Calculated properties

We ran optB88-vdW on lead mercury telluride (PbHgTe₂) [R-3m, rhombohedral] (under 4 GPa pressure) and found that its volume per atom is 31 Å^3/atom.
We ran DFT-PBEsol on ruthenium molybdenum silicide (RuMo₂Si₆) [P-3m1, trigonal] (under 3 GPa pressure) and found that its volume per atom is 15 Å^3/atom.
We ran DFT-PBE on ordered Sn₀.₅Ge₀.₅Se [R-3m, rhombohedral] (+1.5% biaxial strain parallel to (11-20)) and found that its volume per atom is 26 Å^3/atom.
When B20 RuGe is calculated with DFT-PBEsol, the volume per atom is 14 Å^3/atom.
We ran EAM (force field) on FeCo₇ intermetallic [P4/mmm, tetragonal] and found that its volume per atom is 11 Å^3/atom.
Experiment gives FePO4 (P21/c) a volume of 13.69 Å³/atom (295 K, diffraction). When monoclinic FePO₄ is calculated with PBE+U, the volume per atom is 14 Å^3/atom.
Experiment gives Al2O3 (C2/m) a volume of 9.37 Å³/atom (diffraction). We ran CHGNet 0.3.0 (machine-learned potential) on theta-Al₂O₃ and found that its volume per atom is 10 Å^3/atom.
We ran PET-OMat-S (machine-learned potential) on ordered Al₀.₅Ga₀.₅N [R-3m, rhombohedral] and found that its volume per atom is 9 Å^3/atom.